{"compound": "LiMn2MoO4", "space_group": "I4/mmm", "method": "r2SCAN+U", "largest atomic magnetic moment [μB]": 4.19, "magnetisation μ_0M [T]": 0.00, "ferromagnetic stabilization energy relative to the lowest competing magnetic order [meV per magnetic atom]": -123.7}
{"compound": "CaFeAs2", "space_group": "P21/m", "method": "r2SCAN", "atomic volume [Å³ per atom]": 20}
{"compound": "Ni2CoTiSb4", "space_group": "P2/m, #10", "method": "r2SCAN+rVV10", "atomic volume [Å³ per atom]": 18}
{"compound": "Tc2CrO2F7", "space_group": "C2, #5", "system": "(110) slab", "method": "r2SCAN+U", "remark": "may be polar", "E_surf [J/m²]": 1.1}
{"compound": "Be2Co3V", "space_group": "Pmma, #51", "method": "r2SCAN", "largest atomic magnetic moment [μB]": 0.65, "magnetisation μ_0M [T]": 0.00, "absolute spin polarisation at the Fermi level [%]": 0.00}
{"compound": "VFe3SeS3", "space_group": "Cc, #9", "method": "r2SCAN+D4", "atomic volume [Å³ per atom]": 15}
{"compound": "ScFeZn2O5", "space_group": "P-3m1, #164", "method": "r2SCAN+U", "density ρ [g/cm³]": 4.97, "energy relative to competing phases [meV atom⁻¹]": 23}
{"compound": "V2OS3", "space_group": "P2_1/m, #11", "method": "r2SCAN+rVV10", "calculated band gap [eV]": 0.1}
{"compound": "GeIrF8", "space_group": "Pc, #7", "method": "r2SCAN+rVV10", "atomic volume [Å³ per atom]": 12}
{"compound": "orthorhombic VCrO4", "method": "r2SCAN+U", "atomic volume [Å³ per atom]": 12, "measured": "volume = 11.38 Å³/atom (diffraction)"}
{"compound": "MgHfZn2", "space_group": "R3m", "method": "r2SCAN", "remark": "the magnetic order is undecided", "largest atomic magnetic moment [μB]": 0.64, "magnetisation μ_0M [T]": 0.13, "absolute spin polarisation at the Fermi level [%]": 4, "ferromagnetic stabilization energy relative to the lowest competing magnetic order [meV per magnetic atom]": 1}
{"compound": "KSbTeSe", "space_group": "Pbcm, #57", "method": "vdW-DF-cx", "density ρ [g/cm³]": 4.72}
{"compound": "PdCu2GeO5", "space_group": "P2/m, #10", "method": "r2SCAN", "E_f [eV per atom]": -1.1}
{"compound": "In2CoCuSe5", "space_group": "P1, #1", "method": "r2SCAN+rVV10", "density ρ [g/cm³]": 5.98, "energy relative to competing phases [meV atom⁻¹]": 47, "cohesive energy [eV per atom]": 3.59, "density of states at the Fermi energy [per eV per atom]": 0.19}
{"compound": "Cr2Si5O12", "space_group": "C2, #5", "method": "r2SCAN+U", "density ρ [g/cm³]": 2.89, "energy relative to competing phases [meV atom⁻¹]": 77}
{"compound": "SnAl2Te", "space_group": "I-42d, #122", "method": "HSE06", "calculated band gap [eV]": 1.6}
{"compound": "FePd2Au", "space_group": "I4/mmm", "system": "(111) surface", "method": "r2SCAN", "workfunction [eV]": 4.6}
{"compound": "W2SiO6", "space_group": "Cm, #8", "method": "r2SCAN", "density ρ [g/cm³]": 7.39, "energy relative to competing phases [meV atom⁻¹]": 56, "cohesive energy [eV per atom]": 6.54}
{"compound": "GeSeS3", "space_group": "R-3m, #166", "method": "r2SCAN+rVV10", "magnetic moment per atom [μB/atom]": 0.0}
{"compound": "C3HBN", "space_group": "P-3m1, #164", "method": "HSE06", "calculated band gap [eV]": 3.2}
{"compound": "SnK2S3", "space_group": "Pnma, #62", "method": "r2SCAN+rVV10", "E_f [eV per atom]": -1.1}
{"compound": "VNbSrO6", "space_group": "P2_1/c, #14", "method": "r2SCAN", "calculated band gap [eV]": 3.5}
{"compound": "BiAuO5S", "space_group": "P-42_1m, #113", "method": "r2SCAN+rVV10", "atomic volume [Å³ per atom]": 15}
{"compound": "Sc2O3", "space_group": "Pmma, #51", "method": "r2SCAN", "magnetic moment per atom [μB/atom]": 0.0}